Calculated properties

Task: estimate the r2SCAN meta-GGA result for Li2CuAl (space group Fm-3m, no. 225).
Answer: average volume per atom 13.4 Å3/atom

Q: What does r2SCAN+rVV10 give for Mg3SnBr6Cl2 (space group P-3m1, no. 164)?
A: The average volume per atom is 27.3 Å3/atom.

Task: estimate the r2SCAN meta-GGA result for LiRhPdGe (space group Pnma, no. 62).
Answer: average volume per atom 13.1 Å3/atom

Q: What does r2SCAN meta-GGA give for Sc2ReTc3 (space group P63/mmc, no. 194)?
A: The average volume per atom is 16.9 Å3/atom.

Q: What does r2SCAN meta-GGA give for LaZnPb (space group P63/mmc, no. 194)?
A: The average volume per atom is 27.2 Å3/atom.

Task: estimate the DFT (PBE) result for BaGaH5 (space group R32, no. 155).
Answer: average volume per atom 12.7 Å3/atom

Task: estimate the r2SCAN+rVV10 result for Cs3In4Bi4 (space group I4/mmm).
Answer: average volume per atom 39.9 Å3/atom

Q: What does rev-vdW-DF2 give for Sr2Tl2N (space group Pmmn, no. 59)?
A: The average volume per atom is 26.4 Å3/atom.

Q: What does HSE06 hybrid DFT give for Cd2GeO4 (space group I4/mmm, no. 139)?
A: The average volume per atom is 11.4 Å3/atom.
When Cd2GeO4 (Pnma) is measured, the volume is 13.54 Å³/atom (diffraction).

Task: estimate the r2SCAN+rVV10 result for CaPb2Br6 (space group P-62m, no. 189).
Answer: average volume per atom 27.9 Å3/atom

Q: What does DFT (PBEsol) give for BaMgAl2Si (space group I4mm, no. 107)?
A: The average volume per atom is 23.0 Å3/atom.

Task: estimate the r2SCAN+rVV10 result for Cs2MgHgBr6 (space group Fm-3m, no. 225).
Answer: average volume per atom 32.4 Å3/atom